Calculations on Ni5Pt4Fe2Mn (space group No. 47) (uniaxial strain ∥ [100]: +2%) with PBEsol yield a volume per atom of 13 Å³ per atom.
With PBE+D3(BJ), we obtain for AlSb a volume per atom of 29 Å³ per atom. In experiments on it, the volume is 28.86 Å³/atom (diffraction).
Calculations on AgLa3GeS7 (space group No. 173) ((0001)-plane biaxial strain: +1%) with SevenNet-0+D3(BJ) (machine-learned potential) yield a volume per atom of 23 Å³ per atom.
Calculations on layered perovskite Sr2MoO4 (space group I4/mmm) (-1.5% biaxial strain in the (001) plane) with PET-OMAD-S (machine-learned potential) yield a volume per atom of 13 Å³ per atom.
Calculations on SnMgN2 (space group No. 160) with PET-OMAD-S+D3(BJ) (machine-learned potential) yield a volume per atom of 14 Å³ per atom.
With PBE, we obtain for GaBAs2 (space group R3m) a volume per atom of 19 Å³ per atom.
With MACE-MPA-0 (machine-learned potential), we obtain for ordered RbTa0.5Nb0.5O3 (space group No. 225) a volume per atom of 14 Å³ per atom.
Calculations on wurtzite CdTe (space group P63mc) (at 1 GPa) with PBE yield a volume per atom of 35 Å³ per atom. As measured, CdTe (F-43m) at ambient pressure has a volume of 34.01 Å³/atom (diffraction).
With RPBE, we obtain for VHfCs2Br6 (space group No. 164) (remark: doubtful) a volume per atom of 35 Å³ per atom.
With LDA, we obtain for CrWTaC (space group No. 164) (uniaxial strain ∥ [0001]: +1.2%) a volume per atom of 13 Å³ per atom.
Calculations on BaPI (space group No. 9) ((010)-plane biaxial strain: +1.6%) with PW91 yield a volume per atom of 37 Å³ per atom.
Calculations on RbO (space group P-62m) with PBEsol yield a volume per atom of 21 Å³ per atom.
With PBEsol, we obtain for MgZn3S3Se (space group R3m) (+1.5% uniaxial strain along [1-100]) a volume per atom of 21 Å³ per atom.
Calculations on ScAgSe2 (space group No. 141) (uniaxial strain ∥ [110]: -1%) with PBE yield a volume per atom of 23 Å³ per atom.
Calculations on Nb with r2SCAN yield a volume per atom of 18 Å³ per atom. As measured, it has a volume of 18.07 Å³/atom (diffraction).
With PBE, we obtain for ordered Hf0.5Zr0.5W2 (space group No. 216) ((001)-plane biaxial strain: +4.5%) a volume per atom of 19 Å³ per atom.
With PET-OMAD-S (machine-learned potential), we obtain for MoCrO6 (space group No. 74) (at 4.5 gigapascals) a volume per atom of 13 Å³ per atom.
With PET-OMAD-S (machine-learned potential), we obtain for HfZn2GeO6 (space group No. 146) (at 4 gigapascals) a volume per atom of 10 Å³ per atom.
With SevenNet-0+D3(BJ) (machine-learned potential), we obtain for ordered HfSi0.5Ge0.5O4 (space group No. 44) a volume per atom of 11 Å³ per atom.
Calculations on MgO (space group Pm-3n) with rVV10 yield a volume per atom of 15 Å³ per atom. When MgO (Fm-3m) is measured, the volume is 9.34 Å³/atom (296 K, diffraction).
Calculations on Cu2GaInS4 (space group I-4) with MACE-MPA-0+D3(BJ) (machine-learned potential) yield a volume per atom of 20 Å³ per atom.
Calculations on NiFeTe2 (space group No. 164) ((11-20)-plane biaxial strain: -2.4%) with PBEsol yield a volume per atom of 17 Å³ per atom.
With r2SCAN, we obtain for ordered Ga0.75Al0.25As (space group No. 38) (at 8 gigapascals) a volume per atom of 21 Å³ per atom.
With PBEsol, we obtain for TaLiF3 (space group No. 194) (uniaxial strain ∥ [1-100]: -0.8%) a volume per atom of 17 Å³ per atom.